Calculations on Hf4BN3 in R-3m with r²SCAN yield an average volume per atom of 12.2 A^3/atom.
With HSE, we obtain for MgZnSi2As4 in I-4 an average volume per atom of 22.6 A^3/atom.
With HSE, we obtain for AsLiO3 in #15 an average volume per atom of 12.5 A^3/atom. Experimentally, it has a volume of 11.80 Å³/atom (diffraction).
Calculations on In2O7V2 in #227 with r²SCAN yield an average volume per atom of 10.8 A^3/atom.
Calculations on HoRh3Si7 in #167 with r²SCAN+rVV10 yield an average volume per atom of 14.9 A^3/atom.
With r²SCAN+U, we obtain for Ag2BaO4 in #88 an average volume per atom of 15.1 A^3/atom.
With r²SCAN, we obtain for O9Sr2Ta5 in #123 an average volume per atom of 12.9 A^3/atom.
Calculations on rhombohedral BaCN2 with r²SCAN yield an average volume per atom of 20.1 A^3/atom.
Calculations on AlS6Y3 in #58 with r²SCAN yield an average volume per atom of 20.1 A^3/atom.
Calculations on CaCrO4 in I41/amd with HSE06+D3 yield an average volume per atom of 13.3 A^3/atom. Experimentally, it has a volume of 13.89 Å³/atom (diffraction).
Calculations on wülfingite (H2O2Zn) with r²SCAN yield an average volume per atom of 10.5 A^3/atom. When it is measured, the volume is 10.65 Å³/atom (5 K, diffraction).
Calculations on 2H-CuAlO2 in P63/mmc with HSE yield an average volume per atom of 10.0 A^3/atom. In experiments on it, the volume is 9.99 Å³/atom (diffraction).
Calculations on orthorhombic BO3Pr with r²SCAN yield an average volume per atom of 12.0 A^3/atom.
With HSE06+D3, we obtain for S2Sb2Te in #160 an average volume per atom of 25.1 A^3/atom.
Calculations on IrNiZr in #194 with r²SCAN yield an average volume per atom of 15.0 A^3/atom.
With r²SCAN, we obtain for Ge3O8Sr2 in #186 an average volume per atom of 13.1 A^3/atom.
Calculations on La3RhSe2 in #139 with r²SCAN yield an average volume per atom of 28.2 A^3/atom.
With r²SCAN, we obtain for Ga5O12Y3 garnet an average volume per atom of 11.6 A^3/atom. Measurements on Ga5O12Y3 (Ia-3d) find a volume of 11.55 Å³/atom (diffraction).
With r²SCAN+rVV10, we obtain for GeSe2 in #15 an average volume per atom of 29.0 A^3/atom.
Calculations on La2MgO6Pt in #14 with HSE yield an average volume per atom of 12.4 A^3/atom.
With r²SCAN+U, we obtain for Mn4O8Pb in #12 an average volume per atom of 14.1 A^3/atom.
Calculations on Al2O6Sr3 in #148 with PBE0 yield an average volume per atom of 15.3 A^3/atom.
With r²SCAN+rVV10, we obtain for O4SnZr in #13 an average volume per atom of 12.1 A^3/atom.
With r²SCAN, we obtain for NbTa in #221 an average volume per atom of 18.0 A^3/atom.